Simulation summary

Within GGA-PBE, fcc Al is found to have an atomic volume of 17 Å3/atom. In the lab, Al (Fm-3m) shows a volume of 16.41 Å³/atom (diffraction).
cubic Au3 Cu1 in Pm$\bar{3}$m was studied in r2SCAN meta-GGA, where its atomic volume equals 16 Å3/atom. When it is measured, the volume is 15.76 Å³/atom (diffraction).
WC-type NbN (P = 3 GPa) was studied in AM05, where its atomic volume equals 11 Å3/atom. Measurements on NbN (P-6m2) at ambient pressure find a volume of 10.44 Å³/atom (diffraction).
Within r2SCAN+SOC, hexagonal P1 Ta1 in P6$_3$/mmc is found to have an atomic volume of 16 Å3/atom.
Within PET-MAD-S 1.6 (machine-learned potential), 3C-SiC in F$\bar{4}$3m (-1.2% strain applied along the [110] axis) is found to have an atomic volume of 10 Å3/atom. Experiment gives unstrained SiC (F-43m) a volume of 10.35 Å³/atom (diffraction).
Within DFT-LDA, fcc K is found to have an atomic volume of 63 Å3/atom. Measurements on K (Im-3m) find a volume of 71.77 Å³/atom (66 K, diffraction).
Within GGA-PBEsol, Mo3Ag in P4/mmm is found to have an atomic volume of 16 Å3/atom.
AuCu3-type ScIn3 in Pm-3m was studied in optB88-vdW, where its atomic volume equals 23 Å3/atom. When ScIn3 (Pm-3m) is measured, the volume is 22.18 Å³/atom (diffraction).
cubic Ru1 Si1 W1 in F$\bar{4}$3m was studied in r2SCAN meta-GGA, where its atomic volume equals 16 Å3/atom.
Within DFT-LDA, MgAgAs in F-43m is found to have an atomic volume of 19 Å3/atom. In the lab, MgAgAs (F-43m) shows a volume of 20.25 Å³/atom (diffraction).
tetragonal In1 N3 Sc1 Y1 in I4mm was studied in GGA-PBEsol, where its atomic volume equals 13 Å3/atom.
tetragonal Ag2 Sc1 in I4/mmm was studied in GGA-PBEsol, where its atomic volume equals 18 Å3/atom.
orthorhombic Mo1 Pt1 in Pmma was studied in GGA-PBEsol, where its atomic volume equals 15 Å3/atom.
rhombohedral Al2 Mo3 Ti3 in R32 was studied in EAM (force field), where its atomic volume equals 17 Å3/atom.
cubic perovskite NaZnF$_3$ was studied in GGA-PBEsol, where its atomic volume equals 13 Å3/atom. In the lab, NaZnF3 (Pnma) shows a volume of 11.72 Å³/atom (293 K, diffraction).
Within GFN1-xTB (tight binding), anatase (TiO$_2$) (biaxially strained by +4.5% in the (110) plane) is found to have an atomic volume of 11 Å3/atom. As measured, unstrained TiO2 (I41/amd) has a volume of 11.37 Å³/atom (298 K, diffraction).
Within GGA-PBE, rhombohedral B6 Mo2 Ta1 in R$\bar{3}$m is found to have an atomic volume of 9 Å3/atom.
Within DFT-LDA, rock-salt BaO in Fm$\bar{3}$m (P = 6 GPa) is found to have an atomic volume of 19 Å3/atom.
body-centered cubic Rb was studied in MACE-MPA-0 (machine-learned potential), where its atomic volume equals 88 Å3/atom. Experiment gives Rb (Im-3m) a volume of 88.23 Å³/atom (77 K, diffraction).
Within PET-OMAD-S (machine-learned potential), rock-salt ZnO is found to have an atomic volume of 10 Å3/atom. Experiment gives ZnO (P63mc) a volume of 11.80 Å³/atom (diffraction).
Within GGA-PBE, zinc-blende ZnSe (biaxially strained by +1% in the (001) plane) is found to have an atomic volume of 24 Å3/atom. Measurements on unstrained ZnSe (F-43m) find a volume of 22.55 Å³/atom (diffraction).
cubic Ti in Fm$\bar{3}$m was studied in GGA-PBE, where its atomic volume equals 17 Å3/atom. Measurements on Ti (P63/mmc) find a volume of 17.66 Å³/atom (diffraction).
α-Bi (P = 2 GPa) was studied in r2SCAN meta-GGA, where its atomic volume equals 34 Å3/atom. In experiments on Bi (R-3m) at ambient pressure, the volume is 35.38 Å³/atom (diffraction).
orthorhombic Cu2 Nb1 Ti1 in Pmmm was studied in revPBE, where its atomic volume equals 15 Å3/atom.